Computed values

Experimentally, Pd7Se2 (P21/c) has a volume of 15.45 Å³/atom (diffraction). Pd₇Se₂ (P2₁/c, monoclinic) was studied in DFT-r2SCAN, where its atomic volume equals 15.9 A^3/atom.
AlCu₆Ge (Pmm2, orthorhombic) (ε_biax = +2% in the (100) plane) was studied in SevenNet-l3i5 (machine-learned potential), where its atomic volume equals 12.8 A^3/atom.